Hf1 Se3 Te1 Zr1 (C2/m)
functional: r2SCAN+D3(BJ)
lattice constant a: 12.91 Å
lattice constant b: 7.646 Å
lattice constant c: 9.091 Å

Sc3P2Bi (P63/mmc)
functional: r²SCAN
lattice constant a: 3.828 Å
lattice constant c: 20.05 Å

SrY3In4 (P4/mmm)
functional: r²SCAN
lattice constant a: 5.397 Å
lattice constant c: 7.656 Å

In3Se2 (indium selenide) (Fdd2)
functional: GGA-PBEsol
lattice constant a: 12.13 Å
lattice constant b: 13.18 Å
lattice constant c: 6.264 Å

S2 Se2 V1 W1 (P1), substitutional Bi on the S site (Bi_{S}) (site 4 of 4), 1/8 substitution
functional: r2SCAN+D3(BJ)
lattice constant a: 3.227 Å
lattice constant b: 5.602 Å
lattice constant c: 13.20 Å
mean distance from the doped site to its 3 nearest neighbours: 2.905 Å
change in volume per atom: 3.141 %

HfTaS2Se2 (Cm)
functional: r2SCAN+D3(BJ)
lattice constant a: 13.67 Å
lattice constant b: 3.545 Å
lattice constant c: 12.30 Å

NaCu3V4O12 (Im-3)
functional: r²SCAN
lattice constant a: 7.208 Å
experiment: a = 7.253 Å (polycrystal)

Ag1 Cd1 Cu1 S4 Si1 (I-4), substitutional Cl on the S site (ClS), 1/16 substitution
functional: r²SCAN
lattice constant a: 5.679 Å
lattice constant c: 10.45 Å
mean distance from the doped site to its 4 nearest neighbours: 2.843 Å
change in volume per atom: 2.477 %